Calculated properties

* Ga3Cu7Th2 in P2/m: DFT-r2SCAN plasma energy ħω_p (r2SCAN) 4.22 eV, line resistivity at 8 nm linewidth and 300 K (square cross-section, r2SCAN) 37.8 μΩ cm, ρ_ph(77 K) from Ziman's formula with r2SCAN 4.72 μΩ cm, Drude scattering time τ at 300 K 10.7 fs, temperature coefficient of the phonon-limited resistivity at 300 K in r2SCAN 0.352 % per K, ratio of the largest to the smallest principal resistivity calculated with r2SCAN 1.25
* IrTiSi in Pnma: DFT-r2SCAN plasma energy ħω_p (r2SCAN) 2.52 eV, line resistivity at 8 nm linewidth and 300 K (square cross-section, r2SCAN) 140.9 μΩ cm, ρ_ph(77 K) from Ziman's formula with r2SCAN 23.60 μΩ cm, Drude relaxation time at 300 K (r2SCAN) 4.9 fs, phonon-limited temperature coefficient of resistivity α (300 K) 0.370 % per K, ratio of the largest to the smallest principal resistivity calculated with r2SCAN 1.56
* δ-Al3FeSi2 in Pbcn: DFT-r2SCAN plasma energy ħω_p (r2SCAN) 2.73 eV, line resistivity at 8 nm linewidth and 300 K (square cross-section, r2SCAN) 53.8 μΩ cm, ρ_ph(77 K) from Ziman's formula with r2SCAN 7.20 μΩ cm, Drude relaxation time at 300 K (r2SCAN) 8.8 fs, phonon-limited temperature coefficient of resistivity α (300 K) 0.403 % per K, ratio of the largest to the smallest principal resistivity calculated with r2SCAN 2.89
* InZnAg3 in P-1: DFT-r2SCAN plasma energy ħω_p (r2SCAN) 6.78 eV, line resistivity at 8 nm linewidth and 300 K (square cross-section, r2SCAN) 22.2 μΩ cm, ρ_ph(77 K) from Ziman's formula with r2SCAN 1.99 μΩ cm, Drude relaxation time at 300 K (r2SCAN) 11.7 fs, phonon-limited temperature coefficient of resistivity α (300 K) 0.342 % per K, ratio of the largest to the smallest principal resistivity calculated with r2SCAN 1.66
* V5C2 in C2/c: DFT-r2SCAN plasma energy ħω_p (r2SCAN) 2.12 eV, line resistivity at 8 nm linewidth and 300 K (square cross-section, r2SCAN) 67.7 μΩ cm, ρ_ph(77 K) from Ziman's formula with r2SCAN 6.89 μΩ cm, Drude relaxation time at 300 K (r2SCAN) 14.6 fs, temperature coefficient of the phonon-limited resistivity at 300 K in r2SCAN 0.411 % per K, ratio of the largest to the smallest principal resistivity calculated with r2SCAN 2.68
* Ni5HoB2 in Immm: DFT-r2SCAN plasma energy ħω_p (r2SCAN) 4.39 eV, line resistivity at 8 nm linewidth and 300 K (square cross-section, r2SCAN) 18.6 μΩ cm, resistivity due to phonon scattering at 77 K, calculated with Ziman's formula 1.89 μΩ cm, Drude relaxation time at 300 K (r2SCAN) 15.6 fs, temperature coefficient of the phonon-limited resistivity at 300 K in r2SCAN 0.408 % per K, ratio of the largest to the smallest principal resistivity calculated with r2SCAN 2.57
* CdI2-type PdTe2: the bands' velocities (r2SCAN, with PBEsol's spin-orbit correction) plasma energy ħω_p (r2SCAN) 4.96 eV [expt.: plasma energy = 4.5 eV (roughly, in the basal plane, at a low temperature, from the optical conductivity's spectral weight, on a single crystal)]
* AlTa2C MAX phase in P6_3/mmc: the bands' velocities (r2SCAN, with PBEsol's spin-orbit correction) plasma energy ħω_p (r2SCAN) 4.85 eV